Calculated properties

r2SCAN+rVV10 run on CuAu-type NiPt, +1.5% shear strain between [001] and [100] finished: average DOS within approximately ±0.2 eV of the Fermi level = 0.989 states/eV per atom, mean carrier speed at the Fermi energy = 4.145 10⁵ m/s, electron spin polarization in an energy window around E_F = -61.44 %, largest on-site spin moment = 0.938 Bohr magnetons, strain-induced change in total energy = 1.315 meV per atom, shear stress component = 2.169 GPa; vs experimental value: unstrained Ni0.5Pt0.5 (alloy, Fm-3m): ordered moment 0.28 μB (for Ni, magnetic diffuse neutron scattering)
optB88-vdW run on Ag2Cu2Zn [R-3m] finished: average DOS within approximately ±0.2 eV of the Fermi level = 0.273 states/eV per atom